CaCoSi2O6 [C2/c] (+2% uniaxial strain along [010]) was studied in PBEsol, where its lattice constant a equals 9.803 Å, its lattice constant b equals 9.016 Å, its lattice constant c equals 5.167 Å, its density equals 3.788 g/cm³, its mean distance to the nearest neighbour equals 1.736 Å and its shortest distance from Ca to its first shell of neighbours equals 2.317 Å. In experiments on CaCoSi2O6 (C2/c), a = 9.806, b = 8.952, c = 5.245 Å (powder X-ray diffraction, on the paper's own axes). Within PBE+rVV10L+U, Co3Sn2S2 [R-3m] (+1% biaxial strain in the (0001) plane) is found to have a magnetic moment of 0.4 μB per atom. In experiments on Co3Sn2S2 (R-3m), the net moment is 0.129 μB/atom (roughly, at 2 K, by SQUID magnetometry, on a single crystal). Within PBE+D3(BJ), VSnSe4 [P-3m1] (-2.4% biaxial strain in the (0001) plane) is found to have a magnetic moment of 0.2 μB per atom. Cu2ScAlO4 [P-1] (on the lattice of Cu2InAlO4) was studied in PBE, where its calculated band gap equals 1.8 eV. Within PBEsol, LaAlO3 [Imma] (+1.12% shear strain between [100] and [010]) is found to have an energy relative to the unstrained cell of 0.332 meV/atom and a shear stress of 1.149 GPa. Within PBE, TaMo2CrN4 [P3m1] (at 3 GPa) (remark: doubtful) is found to have a density of states within about 0.2 eV of the Fermi level of 0.392 states/eV per atom. Within PBE, Ge2ZrHfO6 [P4/mmm] is found to have an elastic constant C33 of 326.1 GPa, an elastic constant C44 of 48.60 GPa, a Poisson's ratio (Hill average) of 0.311, a longitudinal speed of sound in a polycrystal of 6.512 km/s, a transverse speed of sound in a polycrystal of 3.412 km/s and an elastic Debye temperature of 472.3 K. FeSi-type OsSi (-1% biaxial strain in the (111) plane) was studied in r²SCAN, where its calculated band gap equals 0.6 eV. Experimentally, unstrained OsSi (cubic, P213) has a band gap of 0.34 eV. PbSnTe2 [Pmm2] was studied in CHGNet 0.3.0 (machine-learned potential) (remark: without LO-TO splitting), where its highest zone-center phonon equals 66 cm⁻¹. As measured, Pb0.5Sn0.5Te (alloy, cubic rocksalt, Fm-3m) has a highest zone-centre phonon of 29.04 cm⁻¹ (5 K, inelastic neutron scattering). Within PBE, In3Sn [Cmmm] (-0.75% biaxial strain in the (010) plane) is found to have a density of states within about 0.2 eV of the Fermi level of 0.456 states/eV per atom, a mean Fermi velocity of 9.754 10⁵ m/s and a mean in-plane stress, positive in tension of -0.555 GPa. Within r²SCAN, CoF3 [Pm-3m] (remark: doubtful: it includes the strain energy of another functional's geometry) is found to have a formation energy of -2.1 eV per atom. Experiment gives CoF3 (R-3c) a formation enthalpy of -187 kcal/mol (single crystal, 298 K). Sb4S3Se3 [Pm] was studied in PBE+D3(BJ), where its shortest distance from Sb to its first shell of neighbours equals 2.498 Å and its longest distance from Sb to its first shell of neighbours equals 3.288 Å. SnC [P63mc] was studied in PBE (remark: doubtful), where its mean electronic relative permittivity equals 10.58 and its long-wavelength refractive index (mean over directions) equals 3.253. Within HSE06@PBE, Al2PAs [P3m1] (+2% biaxial strain in the (0001) plane) is found to have a calculated smallest direct gap of 2.723 eV. TaNbN2 [Fdd2] was studied in MACE-MPA-0 (machine-learned potential), where its bulk modulus equals 344 GPa. Within MACE-MPA-0 (machine-learned potential), Ti2CN [Pmmn] (+0.8% uniaxial strain along [100]) is found to have an energy relative to the unstrained cell of 0.960 meV/atom and a uniaxial stress, positive in tension of 3.923 GPa.